Simulation summary

CoAgSi₂ (Pmn2₁), at a pressure of 6 GPa by vdW-DF-C09 -> volume per atom 13.5 Å3/atom
2H-CuGaO2 (P63/mmc), +3% biaxial strain in the (0001) plane by DFT-PBEsol -> volume per atom 11.4 Å3/atom [expt.: unstrained CuGaO2 (R-3m): volume 11.32 Å³/atom (diffraction)]
LuYSc₂O₆ (P4/mmm) by DFT-PBE -> volume per atom 12.8 Å3/atom
La₂PtAlSn₂ (Imm2) by SevenNet-l3i5 (machine-learned potential) -> volume per atom 26.8 Å3/atom